DFT results

Compound & Symmetry & Case & measured & Functional & Remark & Result \\
\hline
CdSiS & P3m1 & - & - & rev-vdW-DF2 & - & computed min. direct gap 0.816 eV \\
Hf2Cr2AlC3 & P63/mmc & - & - & r2SCAN & - & magnetic moment per atom 0.5 μB/atom \\
MnFe$_{4}$Pt$_{3}$ & Pm & -2% biaxial strain in the (001) plane & - & PBEsol & - & atomic volume 12 A^3/atom \\
VAlO3 & P63/mmc & spins parallel & - & LDA & - & magnetic moment per atom 0.4 μB/atom \\
Bi$_{4}$Sb$_{2}$Te$_{9}$ & Cm & - & - & rev-vdW-DF2 & - & atomic volume 34 A^3/atom \\
L12 TiAl$_{3}$ & - & - & - & mBEEF & - & atomic volume 15 A^3/atom \\
SrZrTeO$_{6}$ & P312 & at 6 GPa & - & HLE17 & - & threshold energy for strong absorption (10 per micrometer) 4.537 eV; reflectance at 589 nm 9.619 %; optical constant n at 589 nm 1.899; 589 nm extinction coefficient 0.000; optical constant n at 193 nm 2.096; 193 nm extinction coefficient 0.485 \\
V3Si5C8 & P3m1 & - & - & r2SCAN & - & DOS near E$_{F}$ (about ±0.4 eV) 0.317 states/eV per atom; spin polarization near E$_{F}$ 63.54 %; largest local spin magnetic moment μ$_{spin}$ 0.999 μ_B \\
Ti$_{2}$Co$_{3}$NiAl$_{10}$ & Amm2 & +1.6% uniaxial strain along [010] & - & HSE06 & - & computed energy band gap 0.0 eV \\
La2Ni2O7 & Fd-3m & - & - & r2SCAN & - & average electron effective mass 1.02 m_0 \\
Rh6CuNiAl4 & I4/mmm & -1.2% biaxial strain in the (001) plane & - & PBEsol & - & DOS near E$_{F}$ (about ±0.4 eV) 0.697 states/eV per atom; spin polarization near E$_{F}$ -23.49 %; largest local spin magnetic moment μ$_{spin}$ 0.795 μ_B; elastic strain energy 3.458 meV per atom; average in-plane stress (tensile positive) -3.430 GPa \\
C$_{4}$N$_{5}$S$_{3}$ & P-1 & +1% biaxial strain in the (100) plane & unstrained C4N5S3 (P-1): volume = 14.26 Å³/atom (293 K, diffraction) & rVV10 & - & atomic volume 14 A^3/atom \\
C$_{3}$H$_{20}$N$_{4}$O$_{10}$ & Fmm2 & at 2 GPa & - & PBEsol+D3 & doubtful & average electron effective mass 0.66 m_0 \\
Ta$_{2}$WSi$_{3}$C$_{6}$ & P3m1 & - & - & PET-OMat-S (machine-learned potential) & - & softest optical mode frequency at q = 0 (negative if unstable) 51.82 cm^-1 \\
GaVO4 & C2/m & - & - & r2SCAN & - & atomic volume 11 A^3/atom \\
Ca2PdPt5Al4 & Cmmm & - & - & PET-OMat-S (machine-learned potential) & - & formation energy -1.0 eV per atom \\